According to r2SCAN+D3(BJ)-ATM, Ba3TaNbO8 (#160) has a highest zone-centre vibration of the computed cell of 882.0 cm⁻¹.
At the PET-MAD-S 1.6 (machine-learned potential) level, Mg3Hf3NiPd5 (#35) shows a lowest optical phonon at the zone centre (negative if imaginary) of 46.04 cm⁻¹.
According to optB86b-vdW, ordered TaSi0.5Ge1.5 (#156) has a density of states within about 0.2 eV of the Fermi level of 0.795 states/eV per atom.
At the MS1 level, Ca2PbBr6 (#12) (remark: doubtful: it includes the strain energy of another functional's geometry) shows a formation energy of -1.80 eV/atom.
According to r²SCAN, TiRh2 (Cmmm) (+0.5% biaxial strain in the (001) plane) has a lattice constant a of 3.863 Å, a lattice constant b of 11.98 Å, a lattice constant c of 3.708 Å, a density of 9.822 g/cm³, a mean distance to the nearest neighbour of 2.640 Å and a shortest distance from Rh to its first shell of neighbours of 2.605 Å.
At the PET-OMAD-S (machine-learned potential) level, ZrAgAl (#187) (remark: without LO-TO splitting) shows a highest zone-center phonon of 305 cm-1.
According to r²SCAN, ZrPtSn (F-43m) (remark: without LO-TO splitting) has a highest zone-center phonon of 191 cm-1.
According to GGA-PBEsol, ScZr4NbSi4 (P4/m) has an elastic constant C33 of 212.0 GPa, an elastic constant C44 of 116.8 GPa, a Poisson's ratio (Hill average) of 0.231, a longitudinal speed of sound in a polycrystal of 6.842 km/s, a transverse speed of sound in a polycrystal of 4.049 km/s and an elastic Debye temperature of 511.5 K.
At the HSE06+D3(BJ) level, ordered TiPtS3Te0.5Se0.5 (#8) shows a theoretical band gap of 0.42 eV.
According to GGA-PBEsol, CaRhNiSi2 (#119) (+1.2% uniaxial deformation along [110]) has a volume of 15.7 Å³/atom.
Measurements on unstrained VRh (P4/mmm) find a volume of 13.58 Å³/atom (diffraction). According to GGA-PBEsol, VRh (#10) (ε_biax = -1% in the (001) plane) has a volume of 13.0 Å³/atom.
According to MACE-MPA-0 (machine-learned potential), ordered Ba0.5Ca0.5SO4 (#148) (remark: without LO-TO splitting) has a highest zone-center phonon of 1078 cm-1.
At the GGA-PBEsol level, WV2N (#12) shows a density of states within about 0.2 eV of the Fermi level of 0.726 states/eV per atom, a mean Fermi velocity of 3.645 10⁵ m/s, a shear modulus (Hill average) of 120.1 GPa, a Young's modulus (Hill average) of 315.4 GPa, a Drude plasma energy (mean over directions) of 5.395 eV and a resistivity times mean free path, ρλ (mean over directions) of 7.513 10⁻¹⁶ Ω m².
At the MS0 level, HfCu6Ga (#123) (remark: doubtful: it includes the strain energy of another functional's geometry) shows a formation energy of -0.04 eV/atom.
According to PBEsol+SOC, LiRhS2 (#164) has an electron effective mass of 0.60 m_e.
According to PET-OMat-S (machine-learned potential), MnNi4Ga3 (#166) has an elastic constant C44 of 34.99 GPa, a Poisson's ratio (Hill average) of 0.387, a longitudinal speed of sound in a polycrystal of 4.851 km/s, a transverse speed of sound in a polycrystal of 2.081 km/s and an elastic Debye temperature of 303.4 K.
According to vdW-DF2, CoPSe (cobalt phosphoselenide) (#198) has a volume of 16.5 Å³/atom.
According to HSE, ordered CuAl0.5Ga1.5O4 (#166) has a magnetic moment of 0.14 μB/atom.
According to r²SCAN, Mn2Co3Ga (Cmmm) has a density of states within about 0.2 eV of the Fermi level of 0.603 states/eV per atom, a spin polarisation near the Fermi level of 22.01 % and a largest spin moment on one atom of 3.093 μB.
According to SCAN+rVV10, Sc3CoAl3Ge2 (#189) (ε_biax = +1.5% in the (10-10) plane) has a density of states within about 0.2 eV of the Fermi level of 0.290 states/eV per atom, an energy relative to the unstrained cell of 4.856 meV/atom and a mean in-plane stress, positive in tension of 3.442 GPa.
According to MACE-MPA-0 (machine-learned potential), ordered Cd0.4Hg0.6S0.2Se0.8 (#160) has a shear modulus (Hill average) of 12.65 GPa, a Young's modulus (Hill average) of 34.35 GPa, an elastic constant C11 of 62.35 GPa, an elastic constant C12 of 31.56 GPa, an elastic constant C13 of 27.23 GPa and an elastic constant C33 of 66.01 GPa.
According to LDA, wulfenite (lead molybdenum oxide) has a theoretical smallest direct gap of 2.751 eV.
According to GGA-PBEsol, Eu3InO (#221) has a magnetic moment of 4.23 μB/atom.
At the GGA-PBEsol level, Ti5MoCN5 (#156) shows a theoretical band gap of 0.00 eV.